When Pb0.5Sr0.5TiO3 (alloy) is measured, the optical gap is 3.55 eV (film). PBEsol gives SrPbTi₂O₆ [Pmm2] a calculated band gap of 2.05 eV.

HSE06 gives Ba₂ScNbO₆ [Pmm2] a calculated band gap of 2.32 eV.

WC predicts that Mg₃ZnO₄ [R3̄m] (remark: doubtful: it includes the strain energy of another functional's geometry) has an energy relative to the C2/m structure of 3.72 meV/atom.

TPSS gives La₂GaInO₆ [R3̄] (remark: doubtful) a hole mass (harmonic mean over directions) of 1.380 m_e.

As measured, RbCl (Fm-3m) has a band gap of 8.5 eV (rock salt, mostly low-temperature values). GW (G0W0@PBE) predicts that rock-salt RbCl has a calculated smallest direct gap of 7.781 eV.

r2SCAN gives WCrO₆ [Pmm2] a density of states within about 0.2 eV of the Fermi level of 0.160 states/eV per atom.

PBEsol predicts that SnSi3O8 [C2] has a lattice constant a of 7.218 Å, a lattice constant b of 7.180 Å, a lattice constant c of 7.237 Å, a density of 2.930 g/cm³, a mean distance to the nearest neighbour of 1.651 Å and a β of the conventional cell of 90.40 °.

In the lab, LiBr (Fm-3m) shows a band gap of 7.6 eV. PBE+D3 gives B1 LiBr a calculated smallest direct gap of 5.032 eV.

PBEsol gives ZrSi₃O₈ [P2/m] a density of 4.653 g/cm³, a mean distance to the nearest neighbour of 1.819 Å, a lattice constant a of 4.340 Å, a lattice constant b of 2.815 Å, a lattice constant c of 8.865 Å and a β of the conventional cell of 90.14 °.

B3PW91 gives ScInN₂ [Pmn2₁] (+2.4% uniaxial strain along [001], other dimensions held) a calculated smallest direct gap of 2.764 eV.

PET-MAD-S 1.6 (machine-learned potential) gives MnRuP₂ [P2₁/m] (-4.5% biaxial strain in the (100) plane, other dimensions held) an energy relative to the unstrained cell of 79.81 meV/atom and a mean in-plane stress, positive in tension of -26.59 GPa.

SevenNet-0 (machine-learned potential) predicts that Cs2AgGaCl6 [Fm-3m] has a formation energy of -1.43 eV per atom.

PBE gives GeSc₂S₄ [I4̄m2] a lowest optical phonon at the zone centre (negative if imaginary) of -42.88 cm⁻¹.

rev-vdW-DF2 predicts that Sn₂Ge₂SSe₃ [Pm] (+0.8% biaxial strain in the (001) plane) has a lattice constant a of 4.499 Å, a lattice constant b of 4.017 Å, a lattice constant c of 11.11 Å, a density of 5.389 g/cm³, a mean distance to the nearest neighbour of 2.642 Å and a shortest distance from S to its first shell of neighbours of 2.424 Å.

PBE+SOC predicts that an atomically thin sheet of MoReS₂Se₂ (+4.5% uniaxial strain in its plane, at right angles to a shortest lattice vector) has a calculated band gap of 0.00 eV.

r2SCAN gives Lu₂Sc₂InGa₂N₇ [Imm2] (remark: doubtful) a mean electron effective mass of 0.38 electron masses.

PET-OMat-S (machine-learned potential) predicts that TiTaWCo₉ [P3m1] (-1.2% uniaxial strain along [0001]) has a volume of 11.6 Å³ per atom.

MACE-MPA-0 (machine-learned potential) predicts that Li₄SiCO₆ [C2] has a formation energy of -2.15 eV per atom.

PBEsol predicts that wurtzite AlN [P6₃mc] (+2% biaxial strain in the (0001) plane) has an energy relative to the unstrained cell of 11.12 meV/atom and a mean in-plane stress, positive in tension of 8.336 GPa.

PBE gives ZnZrH6 [R-3m] (at 20 GPa) (remark: doubtful) a density of states within about 0.2 eV of the Fermi level of 0.047 states/eV per atom.

rev-vdW-DF2 predicts that HgPNI₂ [Amm2] (remark: doubtful) has a lattice constant b of 11.05 Å.

PBEsol gives Au₂AgSn₃ [R3̄c] a formation energy of -0.15 eV per atom.

PBE predicts that LiIrIn₂ [Fm3̄m] has a density of states within about 0.2 eV of the Fermi level of 0.379 states/eV per atom, a mean Fermi velocity of 8.704 10⁵ m/s, a shear modulus (Hill average) of 39.03 GPa, a Young's modulus (Hill average) of 104.0 GPa, an elastic constant C11 of 125.8 GPa and an elastic constant C12 of 92.17 GPa.

MACE-MPA-0 (machine-learned potential) gives AgSn₈Sb [C222] a volume of 28.0 Å³ per atom.